## orthorhombic La5Ge2C2 (space group Pnma), (1 0 0) slab
r2SCAN+rVV10 results
surface energy: 0.9 J/m²

## AgCdGaTe3 (space group C2221)
r2SCAN+rVV10 results
volume per atom: 32 A^3/atom

## tetragonal ordered Hg0.25Cd0.75Se (space group P-4m2)
PBEsol results
magnetic moment per atom: 0.0 Bohr magnetons per atom

## GaSb, wavelength: 589
HSE06 with independent particles results
optical absorption coefficient at 589 nm (HSE06 bands): 11.76 per μm
HSE06 high-frequency dielectric constant in the independent-particle approximation: 11.94
expt.: electronic permittivity = 14.44

## rhombohedral ZrNCl (space group R-3m), (0001) slab
r2SCAN+rVV10 results
electron affinity Eea calculated with a semilocal XC functional: 4.77 eV
ionisation potential from a semi-local functional: 6.81 eV

## hexagonal La3MgBi5 (space group P63/mcm)
PBEsol results
E_form: -0.8 eV atom⁻¹

## monoclinic Ag2HgGeSe2S2 (space group C2), germanium-on-sulfur antisite defect (GeS)
the study of a defect (r2SCAN+rVV10, along one configuration coordinate) results
defect electron-phonon coupling strength (Huang-Rhys S): 106.5

## orthorhombic MgHf2N3 (space group Pnma)
HSE06 results
theoretical band gap Eg: 0.0 eV